DFT results

Within r2SCAN meta-GGA, Bi4Ni6O19 (space group #197) is found to have a mean atomic volume of 11 Å^3/atom. As measured, SiP2O7 (P21/c) has a volume of 10.88 Å³/atom (diffraction). silicon pyrophosphate (space group #5) was studied in r2SCAN meta-GGA, where its mean atomic volume equals 10 Å^3/atom. LiMnF4 (space group P21/c) was studied in r²SCAN+U, where its mean atomic volume equals 11 Å^3/atom. As measured, RuSb2 (Pnnm) has a volume of 21.05 Å³/atom (diffraction). ruthenium diantimonide (space group #205) was studied in r²SCAN+rVV10, where its mean atomic volume equals 22 Å^3/atom. Rh2SiSe5 (space group #10) was studied in r²SCAN+rVV10, where its mean atomic volume equals 21 Å^3/atom. germanium diselenide (space group #72) was studied in r²SCAN+rVV10, where its mean atomic volume equals 29 Å^3/atom. Within r2SCAN meta-GGA, TiCu3Au2 (space group C2/m) is found to have a mean atomic volume of 14 Å^3/atom. SbSiSe4 (space group P-1) was studied in r²SCAN+rVV10, where its mean atomic volume equals 29 Å^3/atom. La2Th4O11 (space group #8) was studied in r2SCAN meta-GGA, where its mean atomic volume equals 16 Å^3/atom. Within r²SCAN+U, TaWO4 (space group Pmn21) is found to have a mean atomic volume of 12 Å^3/atom. Within r2SCAN meta-GGA, La3AgO5 (space group Pbca) is found to have a mean atomic volume of 19 Å^3/atom. Within r²SCAN+rVV10, YPd3Bi3 (space group P4/nmm) is found to have a mean atomic volume of 23 Å^3/atom. In experiments on Bi2O3 (P-421c), the volume is 16.88 Å³/atom (diffraction). bismuth oxide (space group #166) was studied in r2SCAN meta-GGA, where its mean atomic volume equals 17 Å^3/atom. Mo2Sb2Te (space group P-4c2) was studied in r²SCAN+rVV10, where its mean atomic volume equals 21 Å^3/atom. Within r2SCAN meta-GGA, BaGeO2(SO4) (space group #4) is found to have a mean atomic volume of 14 Å^3/atom. Y2Pt3Si (space group #7) was studied in r2SCAN meta-GGA, where its mean atomic volume equals 19 Å^3/atom. Within r2SCAN meta-GGA, Nb12CrMn3 (space group Fm-3) is found to have a mean atomic volume of 17 Å^3/atom. Within r²SCAN+rVV10, V2AlAs3 (space group P63/mmc) is found to have a mean atomic volume of 17 Å^3/atom. GaHfN (space group #6) was studied in r2SCAN meta-GGA, where its mean atomic volume equals 14 Å^3/atom. Within r²SCAN+rVV10, SnMoSe5 (space group #1) is found to have a mean atomic volume of 26 Å^3/atom. Mg3SbP (space group #185) was studied in r²SCAN+rVV10, where its mean atomic volume equals 25 Å^3/atom. Zn4CoMnGe3Te9 (space group #8) was studied in r2SCAN meta-GGA, where its mean atomic volume equals 29 Å^3/atom. Within r²SCAN+rVV10, CuGaGeP3 (space group #122) is found to have a mean atomic volume of 19 Å^3/atom. CsTi3Bi3 (space group #71) was studied in r2SCAN meta-GGA, where its mean atomic volume equals 37 Å^3/atom. Co2ZnSi (space group #225) was studied in r2SCAN meta-GGA, where its mean atomic volume equals 11 Å^3/atom. Within r²SCAN+U+rVV10, MnFe6In4AlO18 (space group #1) is found to have a mean atomic volume of 11 Å^3/atom. Within r²SCAN+U+rVV10, FeSbO4 (space group Cmmm) is found to have a mean atomic volume of 11 Å^3/atom. Within HSE06+D3, NbSeO4 (space group P1) is found to have a mean atomic volume of 15 Å^3/atom. FeNiAs (space group #129) (non-spin-polarized) was studied in r2SCAN meta-GGA, where its mean atomic volume equals 12 Å^3/atom. CuMgCoO3 (space group #8) was studied in r²SCAN+U, where its mean atomic volume equals 10 Å^3/atom. Within r2SCAN meta-GGA, TiGe3N5 (space group P3m1) is found to have a mean atomic volume of 12 Å^3/atom. Within r2SCAN meta-GGA, Mg3ScN3 (space group #62) is found to have a mean atomic volume of 12 Å^3/atom.